{"compound": "In2Al2SbAs3", "space_group": "Cm", "method": "GGA-PBEsol", "remark": "without LO-TO splitting", "highest Γ-point phonon frequency [cm^-1]": 345}
{"compound": "ZrVIr", "space_group": "Imma", "method": "GGA-PBEsol", "remark": "without LO-TO splitting", "highest Γ-point phonon frequency [cm^-1]": 326}
{"compound": "CaPdAl6", "space_group": "P4/mmm", "system": "-2.4% biaxial strain in the (001) plane", "method": "HISS", "remark": "without LO-TO splitting", "highest Γ-point phonon frequency [cm^-1]": 409}
{"compound": "MoP (molybdenum phosphide)", "space_group": "P-6m2", "system": "biaxially strained by -3% in the (11-20) plane", "method": "GGA-PBEsol", "remark": "without LO-TO splitting", "highest Γ-point phonon frequency [cm^-1]": 436, "lab value": "unstrained MoP (P-6m2): highest zone-centre phonon = 409 cm⁻¹ (single crystal, Raman at room temperature)"}